Computed values

UPt₄B (P6/mmm), ε_biax = +0.5% in the (112̄0) plane; GGA-PBEsol; atomic volume 16 Å3/atom
Ba₂SrAlO (P4/mmm); BLYP; atomic volume 33 Å3/atom
V₆MnCo (Cmmm), at 5 GPa; GGA-PBEsol; atomic volume 12 Å3/atom
KCdCO₃H (P6̄m2); GGA-PBEsol; atomic volume 13 Å3/atom
Ta₄Mo₃Ir (Pmmm), ε_biax = +1.6% in the (001) plane; GGA-PBEsol; atomic volume 16 Å3/atom
Ni₅AgP (P4/mmm); PET-OMat-S (machine-learned potential); atomic volume 12 Å3/atom
TlAuSe (Cmcm); HSE; atomic volume 31 Å3/atom
SrTa₂Nb₂O₁₁ (Cm); r²SCAN; atomic volume 16 Å3/atom
ordered Hg₀.₂Zn₀.₈S₀.₄Te₀.₆ (R3m), ε_biax = +0.5% in the (0001) plane; PET-OMAD-S (machine-learned potential); atomic volume 26 Å3/atom
KIrS₂ (P3̄m1); HSE; atomic volume 20 Å3/atom
vanadium carbide (P6̄m2); DFT-LDA; atomic volume 9 Å3/atom [experimental value: VC (Fm-3m): volume 9.14 Å³/atom (diffraction)]
CdPb₄S₅ (I4/mmm), -1% axial strain in the [100] direction; r²SCAN; atomic volume 26 Å3/atom
Ag₂P₂S₇ (C2/m); GGA-PBEsol; atomic volume 22 Å3/atom
ordered Ta₀.₂₅Nb₀.₇₅CoP (Pm); MACE-MPA-0 (machine-learned potential); atomic volume 13 Å3/atom
TaCo₂Al (Fm3̄m), ε_biax = -0.5% in the (001) plane; r²SCAN; atomic volume 13 Å3/atom
TiIrRhGa (I4̄m2); PET-MAD-S 1.6 (machine-learned potential); atomic volume 14 Å3/atom
ordered Ba₂HgAs₀.₅P₁.₅ (P1), ordered, space group P1, 38% unlike pairs; r²SCAN; atomic volume 32 Å3/atom
C₁₀H₄Br₂N₄S₄ (P2₁/c), at 4 GPa; rVV10; atomic volume 13 Å3/atom [experimental value: C10H4Br2N4S4 (P21/c) at ambient pressure: volume 15.41 Å³/atom (296 K, diffraction)]
YbNiIn₅ (P4/mmm); GGA-PBEsol; atomic volume 22 Å3/atom
Y₄C₃ (R3̄m), at 4 GPa; r²SCAN; atomic volume 19 Å3/atom
C₃H₅N₃O₈ (Cmc2₁), at 4 GPa; r2SCAN+D3(BJ); atomic volume 9 Å3/atom [experimental value: C3H5N3O8 (Cmc21) at ambient pressure: volume 10.48 Å³/atom (293 K, diffraction)]
Cd₇In₃O₂ (Cmmm); GGA-PBEsol; atomic volume 21 Å3/atom
V₃Rh₂Pt (P4/mmm); GGA-PBEsol; atomic volume 13 Å3/atom
Ta₃VC₄ (Pm3̄m); GGA-PBEsol; atomic volume 11 Å3/atom